formula & symmetry & case & experiment & method & theoretical E$_{g}$ [eV] \\
\hline
rutile germania & - & - & band gap = 4.68 eV (rutile, 10 K, optical absorption) & HSE06 & 3.1 \\
Zn3S2Se & I-4m2 & -1.5% biaxial strain in the (001) plane & - & PBEsol & 1.7 \\
cubic BTO & #221 & uniaxial strain ∥ [001]: -1% & unstrained BaTiO3 (Pm-3m): band gap = 3.41 eV (thermal gap from high-temperature equilibrium conductivity (above 600 C), conductivity minimum vs PO2) & TASK & 2.5 \\
ordered SbAl$_{0.5}$Ga$_{0.5}$N$_{2}$ & #6 & - & - & HSE06@PBE & 1.0 \\